Calculated properties

Q: What does GFN1-xTB (tight binding) give for ordered W0.75Mo0.25S2 (Imm2, #44) ((010) plane strained biaxially by +1%)?
A: The volume is 17.4 Å³/atom.

Q: What does rev-vdW-DF2 give for ScGaO3 (Cm, #8) (remark: doubtful)?
A: The hole mass (harmonic mean over directions) is 2.152 m_e.

Task: estimate the PBE result for a 2D form of stannous oxide (SnO).
Answer: calculated smallest direct gap 3.088 eV

Q: What does r2SCAN give for Nb2SnBa3O9 (P4/mmm, #123)?
A: The density of states within about 0.4 eV of the Fermi level is 0.186 states/eV per atom.

Task: estimate the SevenNet-0 (machine-learned potential) result for CaTi2SnO6 (Fm-3m) (remark: without LO-TO splitting).
Answer: highest zone-center phonon 818 cm-1

Task: estimate the r2SCAN+D3(BJ) result for InB5N6 (P-62m, #189).
Answer: volume 10.0 Å³/atom

Task: estimate the PBE result for Hf2V2GeSi (P4mm) (remark: doubtful: it includes the strain energy of another functional's geometry).
Answer: formation energy -0.66 eV/atom

Task: estimate the PBE+D3 result for MgO (Fm-3m).
Answer: hole mass (harmonic mean over directions) 0.858 m_e, shear modulus (Hill average) 126.9 GPa, Young's modulus (Hill average) 299.9 GPa, elastic constant C11 296.7 GPa and elastic constant C12 87.09 GPa
As measured, MgO (Fm-3m) has a shear modulus of 130.8 GPa (periclase, single crystal, 298 K, Hill average from single-crystal moduli), a Young's modulus of 310 GPa (ceramic, 298 K), a C11 of 297.08 GPa (single crystal, 298 K) and a C12 of 95.36 GPa.

Task: estimate the r2SCAN+SOC result for In3Y (Pm-3m, #221) (10 GPa).
Answer: volume 21.7 Å³/atom
In the lab, In3Y (Pm-3m) at ambient pressure shows a volume of 24.33 Å³/atom (diffraction).

Task: estimate the rSCAN result for MoHfN2 (P-6m2, #187) ((10-10) plane strained biaxially by +1.6%).
Answer: density of states within about 0.2 eV of the Fermi level 0.235 states/eV per atom and mean Fermi velocity 2.507 10⁵ m/s

Q: What does MS2 give for aluminum nitride (AlN) (P6_3/mmc, #194)?
A: The electron effective mass is 0.30 m_e.

Task: estimate the PBE result for vanadyl trifluoride (VOF3) (Pnc2, #30) ((100) plane strained biaxially by +1.5%) (remark: doubtful).
Answer: electron effective mass 5.55 m_e

Q: What does SevenNet-0 (machine-learned potential) give for Pd2CoNb3Ge3 (Amm2, #38)?
A: The bulk modulus is 154 GPa.

Task: estimate the PBE+D3(BJ) result for ordered GaSe0.5S0.5 (P3m1, #156) (P3m1 ordered phase, 0% dissimilar pairs).
Answer: volume 23.1 Å³/atom

Q: What does HSE06 give for AlSc2N3 (P-3m1, #164) (uniaxially strained by +2.4% along [0001])?
A: The calculated band gap is 1.58 eV.

Task: estimate the PBE+D3(BJ) result for SnCuO2 (P4mm, #99).
Answer: lowest optical phonon at the zone centre (negative if imaginary) 147.5 cm⁻¹

Task: estimate the r2SCAN+rVV10+SOC result for MgPbSeTe (R3m, #160).
Answer: volume 32.2 Å³/atom

Q: What does MACE-MPA-0 (machine-learned potential) give for open-framework silicon (Si24) (uniaxially strained by -2.4% along [010])?
A: The volume is 21.4 Å³/atom.
Measurements on unstrained Si (Fd-3m) find a volume of 20.02 Å³/atom (300 K, diffraction).

Task: estimate the PET-OMat-S (machine-learned potential) result for Nb2TaN3 (C2/m, #12) (10 GPa).
Answer: volume 10.7 Å³/atom

Task: estimate the PBEsol result for ScMg4RbAs4 (P2/m, #10) (remark: without LO-TO splitting).
Answer: highest zone-center phonon 317 cm-1

Task: estimate the PBE result for Ti2Hf2C3N (R3m, #160).
Answer: lattice constant a 3.176 Å, lattice constant c 30.88 Å, density 9.282 g/cm³, mean distance to the nearest neighbour 2.215 Å, shortest distance from Ti to its first shell of neighbours 2.155 Å and longest distance from Ti to its first shell of neighbours 2.252 Å

Q: What does PBE give for NiHfSi (F-43m, #216)?
A: The volume is 16.2 Å³/atom.

Q: What does PBEsol give for BaSrNb2O6 (Fm-3m) (-2.25% biaxial strain in the (001) plane)?
A: The density of states within about 0.2 eV of the Fermi level is 0.233 states/eV per atom.

Task: estimate the LDA result for Fe2PtNi (Pmm2).
Answer: volume 11.8 Å³/atom

Q: What does PBE give for CuSe (Fm-3m)?
A: The bulk modulus is 88 GPa.

Q: What does PBEsol give for RuTiSi4 (R-3m)?
A: The density is 4.728 g/cm³, the mean distance to the nearest neighbour is 2.465 Å, the lattice constant a is 3.654 Å, the lattice constant c is 23.81 Å and the mean distance from the Ti site to its 8 nearest neighbours is 2.629 Å.

Task: estimate the PET-OMAD-S (machine-learned potential) result for ZnLi6O4 (P4_2/nmc, #137) (remark: without LO-TO splitting).
Answer: highest zone-center phonon 683 cm-1

Q: What does vdW-DF give for PdCuNiSn (F-43m) (at 7.5 GPa)?
A: The calculated band gap is 0.00 eV.

Q: What does SCAN give for aluminium niobate (AlNbO4) (P-4m2, #115)?
A: The volume is 9.8 Å³/atom.

Task: estimate the PBEsol result for ordered Ga0.5Al0.5P (P-4m2, #115) (remark: without LO-TO splitting).
Answer: highest zone-center phonon 434 cm-1

Q: What does PBE give for SnSi5C6 (P3m1) (at 1.5 GPa)?
A: The calculated band gap is 0.67 eV.

Q: What does PBEsol+D3(BJ) give for ordered In0.5Al0.5As0.5Sb0.5 (R3m, #160)?
A: The volume is 27.6 Å³/atom.